DFT results

When BiCoF6 in P-1 is calculated with r2SCAN+U, the mass density is 5.38 g/cm³.

When CdZnNI in Pnma, #62 is calculated with DFT-r2SCAN, the net magnetic moment μ is 0.00 Bohr magnetons per atom.

We ran a fit to the RPA's screening (on r2SCAN's bands) on Ba2PBr in R-3m and found that its range-separation parameter μ is 1.16 Å⁻¹.

When Mn2GeO6 in P42/mnm is calculated with DFT-r2SCAN, the net magnetic moment μ is 0.00 Bohr magnetons per atom.

We ran DFT-PBE on Cs2Mn3Te4 in Ibam and found that its net magnetic moment μ is 0.00 Bohr magnetons per atom.

When BiPoCl in P3m1 is calculated with r2SCAN+rVV10, the net magnetic moment μ is 0.00 Bohr magnetons per atom.

We ran DFT-r2SCAN on Li2YGe in Fm-3m, #225 and found that its mass density is 4.32 g/cm³, its energy relative to competing phases is 232 meV atom⁻¹, its crystal binding energy relative to isolated atoms is 3.17 eV atom⁻¹ and its density of states at the Fermi level is 0.30 per eV per atom.

We ran DFT-PBE on CaBe2F6 in C2/c, #15 and found that its formation energy is -3.46 eV atom⁻¹.

When Cs2AgFeBr6 in Fm-3m is calculated with r2SCAN+rVV10, the volume is 30.7 Å^3/atom.

We ran DFT-PBEsol on Ca2Hg2FeO5 in R-3m, #166 and found that its volume is 15.7 Å^3/atom.

We ran DFT-r2SCAN on LiCrF4 in P3 (remark: the magnetic order is undecided) and found that its net magnetic moment μ is 0.17 Bohr magnetons per atom.

We ran r2SCAN+rVV10 on ZrI2Cl in Pmmn, #59 and found that its volume is 35.0 Å^3/atom.

When InSb2Se3 in P-3m1, #164 is calculated with DFT-HSE06, the theoretical E_gap is 0.00 eV.

When N2S3O in P1, #1 is calculated with r2SCAN+D4, the mass density is 2.01 g/cm³.

We ran DFT-r2SCAN on HfIr in P2_1/m, #11 and found that its net magnetic moment μ is 0.00 Bohr magnetons per atom.

When NaCrN2 in I-42d, #122 is calculated with r2SCAN+rVV10, the mass density is 3.30 g/cm³, the energy relative to competing phases is 78 meV atom⁻¹, the crystal binding energy relative to isolated atoms is 4.14 eV atom⁻¹ and the density of states at the Fermi level is 0.28 per eV per atom.

When Mg5N2S2 in R-3m, #166 is calculated with DFT-r2SCAN, the net magnetic moment μ is 0.00 Bohr magnetons per atom.

When Li5Rh3O8 in R-3m, #166 is calculated with DFT-r2SCAN, the net magnetic moment μ is 0.00 Bohr magnetons per atom.

We ran DFT-r2SCAN on MgMnCd2 in Fm-3m and found that its formation energy is -0.02 eV atom⁻¹.

We ran HSEsol on CuPS in Cmc2_1, #36 and found that its volume is 16.9 Å^3/atom.

We ran DFT-r2SCAN on Lu3Co9In2 in Cmmm, #65 and found that its formation energy is -0.21 eV atom⁻¹.

When MnSe in Pa-3, #205 is calculated with DFT-r2SCAN, the formation energy is -0.85 eV atom⁻¹. Measurements on MnSe (Fm-3m) find a formation enthalpy of -156 kJ/mol (give or take 0.054, at 298 K, by Knudsen effusion).

We ran r2SCAN+U on LiAlCrVO7 in P1, #1 and found that its mass density is 3.43 g/cm³.

We ran DFT-r2SCAN on ordered Cs0.25Li0.75N3 in C2, #5 and found that its formation energy is -0.12 eV atom⁻¹.

We ran DFT-r2SCAN on V2O5 in P21 and found that its theoretical E_gap is 1.98 eV. Measurements on V2O5 (Pmmn) find a band gap of 2.3 eV.

We ran DFT-r2SCAN on LiLa(CN2)2 in I4/mcm, #140 and found that its mass density is 3.75 g/cm³, its energy relative to competing phases is 27 meV atom⁻¹ and its crystal binding energy relative to isolated atoms is 5.84 eV atom⁻¹.

When FeBe5 in F-43m, #216 (non-spin-polarized) is calculated with DFT-r2SCAN, the shear modulus μ is 116 GPa and the Young's modulus of elasticity is 279 GPa.

When Li3Ni4O8 in R-3, #148 is calculated with r2SCAN+U, the formation energy is -1.37 eV atom⁻¹.

When Sr2BN2I in P21/m is calculated with DFT-r2SCAN, the net magnetic moment μ is 0.00 Bohr magnetons per atom.

When Ca2ScAlO5 in Ima2, #46 is calculated with DFT-HSE06, the theoretical E_gap is 5.18 eV.

We ran DFT-r2SCAN on Cu(AsF6)F in Imma and found that its net magnetic moment μ is 0.00 Bohr magnetons per atom.

When La2Cd3Cl12 in P-3, #147 (non-spin-polarized) is calculated with r2SCAN+rVV10, the formation energy is -2.01 eV atom⁻¹.